Within DFT (PBEsol), GaInS2 in Pmn21, no. 31 (remark: doubtful: it relaxed to a cell whose proportions differ from the given one's by over 8%) is found to have a vt (polycrystal) of 2.281 km/s and an elastic Debye temperature θD of 271.4 K.

Within DFT (PBEsol), InRu2W in P4/mmm, no. 123 is found to have a density of states within about 0.2 eV of the Fermi energy of 0.806 states/eV per atom, an average vF of 4.673 10⁵ m/s, a GH of 85.51 GPa, a Hill-averaged Young's modulus of 226.7 GPa, an elastic tensor component C11 of 343.2 GPa and an elastic tensor component C12 of 122.7 GPa.

Within evGW0@PBEsol, YRbF4 in P4/mmm, no. 123 is found to have a computed energy band gap of 9.81 eV.

SnZrS4 in P-3m1, no. 164 (superlattice with 1/1 periodicity) was studied in rev-vdW-DF2, where its volume per atom equals 22.7 A^3/atom.

Within r2SCAN meta-GGA, SrMgNBr in R-3m is found to have a theoretical density of 4.370 g/cm³, a nearest-neighbor distance averaged over all atoms of 2.552 Å, a lattice constant a of 3.639 Å, a unit-cell edge length c of 40.93 Å and a ⟨d⟩ from the Mg site to its 3 NNs of 2.310 Å.

Within rigid-ion Morse (force field), SnMg4SiO8 in I-4, no. 82 is found to have a lowest optical phonon frequency at Γ (imaginary shown as negative) of 102.1 1/cm.

anti-Ruddlesden–Popper Ca4As2O in I4/mmm, no. 139 was studied in HSEsol, where its computed Eg^dir equals 2.191 eV.

TaW2Nb in C2/m (on the lattice of TaW2Mo) was studied in DFT (PBEsol), where its electron-phonon coupling constant λ equals 0.280 and its electron MFP at 300 K equals 15.62 nm.

Within HSEsol, YGeBi in Cmcm, no. 63 is found to have a volume per atom of 24.6 A^3/atom.

Within DFT (PBEsol), Ag4PdRh in Pmmm, no. 47 is found to have a lattice constant a of 2.768 Å, a unit cell dimension b of 4.023 Å, a unit-cell edge length c of 8.459 Å, a theoretical density of 11.29 g/cm³ and a nearest-neighbor distance averaged over all atoms of 2.768 Å.

Within DFT (PBEsol), Si3N2O3 in Cmcm, no. 63 is found to have a CBM effective mass of 0.50 m₀.

Within DFT (PBEsol), ZnKSO4F in C2/c, no. 15 is found to have a volume per atom of 13.0 A^3/atom.

chalcopyrite zinc tin phosphide in I-42d, no. 122 was studied in HSE06 hybrid DFT, where its computed energy band gap equals 1.75 eV. As measured, ZnSnP2 (I-42d) has a band gap of 1.45 eV (chalcopyrite, 300 K, direct, undoped).

Within HSE06 hybrid DFT, NiMoTiHf in P4mm, no. 99 is found to have a formation energy from the elements of -0.21 eV/atom.

Within HSE06 hybrid DFT, La3As2Sb in P-3m1, no. 164 is found to have a density of states within about 0.2 eV of the Fermi energy of 0.063 states/eV per atom, a GH of 40.41 GPa, a Hill-averaged Young's modulus of 100.3 GPa, an elastic tensor component C11 of 114.3 GPa, an elastic tensor component C12 of 33.35 GPa and an elastic tensor component C13 of 45.61 GPa.

Within HSE06+D3, PS in C2/c, no. 15 (external pressure of 2 GPa) is found to have a lattice constant a of 9.452 Å, a unit cell dimension b of 8.649 Å, a unit-cell edge length c of 8.492 Å, a theoretical density of 2.484 g/cm³, a nearest-neighbor distance averaged over all atoms of 2.090 Å and a minimum distance from P to its nearest neighbors of 2.087 Å. In experiments on PS (α, C2/c) at ambient pressure, the density is 2.22 g/cm³ (290 K, monoclinic). In experiments on PS (C2/c), a = 9.771, b = 9.047, c = 8.746 Å (X-ray diffraction, on the paper's own axes).

BaPBiO6 in P312, no. 149 was studied in r²SCAN+D3(BJ)-ATM, where its static dielectric constant ε0 equals 12.2.

Within r²SCAN+SOC, AlB4P5 in R3m is found to have a formation energy from the elements of -0.35 eV/atom.

Within HSE06 hybrid DFT, Ir2PdGa3 in P4/mmm (+3% shear strain between [100] and [001]) is found to have a computed energy band gap of 0.00 eV.

Within r2SCAN meta-GGA, Au4Pd2Ca in I4/mmm, no. 139 is found to have a volume per atom of 18.5 A^3/atom.

InSe3 in P1, no. 1 was studied in PET-OMat-S+D3(BJ) (machine-learned potential), where its volume per atom equals 28.2 A^3/atom.

Within evGW0@r²SCAN, PtCsRbC2 in P3m1, no. 156 is found to have a computed Eg^dir of 1.875 eV.

Within SevenNet-0 (machine-learned potential), Li2SiTeO6 in R3 is found to have a GH of 28.92 GPa, a Hill-averaged Young's modulus of 77.32 GPa, an elastic tensor component C11 of 243.4 GPa, an elastic tensor component C12 of 95.41 GPa, an elastic tensor component C13 of 13.66 GPa and an elastic tensor component C33 of 93.25 GPa.

MgTa2Zr in P4mm was studied in LAK (remark: doubtful), where its average vF equals 2.808 10⁵ m/s.

antimonselite (antimony triselenide) (biaxial ε∥ = -1%, (100) plane) was studied in RS-DDH, where its computed Eg^dir equals 1.294 eV. When unstrained Sb2Se3 (Pnma) is measured, the smallest direct gap is 1.22 eV.

GaCoMn2 in F-43m, no. 216 (biaxial ε∥ = +2.4%, (111) plane) was studied in r2SCAN meta-GGA, where its volume per atom equals 13.3 A^3/atom.

In4Ga3N3As4 in R3m was studied in r2SCAN meta-GGA, where its volume per atom equals 20.3 A^3/atom.

Within r²SCAN+D3(BJ), AuAgY2S4 in Pm, no. 6 is found to have a hole conductivity effective mass (directional harmonic mean) of 0.557 m₀.

AgLuMg2 in F-43m, no. 216 was studied in HSE06 hybrid DFT, where its density of states within about 0.2 eV of the Fermi energy equals 0.511 states/eV per atom, its average vF equals 6.163 10⁵ m/s, its GH equals 24.82 GPa, its Hill-averaged Young's modulus equals 64.33 GPa, its elastic tensor component C11 equals 67.72 GPa and its elastic tensor component C12 equals 44.92 GPa.

IrAg7 in Fm-3m was studied in DFT-LDA, where its lowest optical phonon frequency at Γ (imaginary shown as negative) equals 84.22 1/cm.

PdFrS2 in Cmcm, no. 63 was studied in r2SCAN meta-GGA, where its volume per atom equals 38.1 A^3/atom.

Ca6HfSe2S6 in Fm-3m was studied in DFT (PBEsol), where its static dielectric constant ε0 equals 12.7.